{"formula": "HfSi2", "sg": "#180", "lab value": "HfSi2 (Cmcm): volume 16.23 Å³/atom (diffraction)", "xc": "HSE06", "V/N [A^3/atom]": 16.0}
{"formula": "Nb3CoNi2Si3", "sg": "#156", "xc": "PBEsol", "V/N [A^3/atom]": 14.8}
{"formula": "HfNbCS", "sg": "#186", "xc": "MACE-MPA-0 (machine-learned potential)", "V/N [A^3/atom]": 14.2}
{"formula": "BaBiO3", "sg": "#221", "lab value": "BaBiO3 (C2/m): volume 16.35 Å³/atom (diffraction)", "xc": "PBEsol", "V/N [A^3/atom]": 16.6}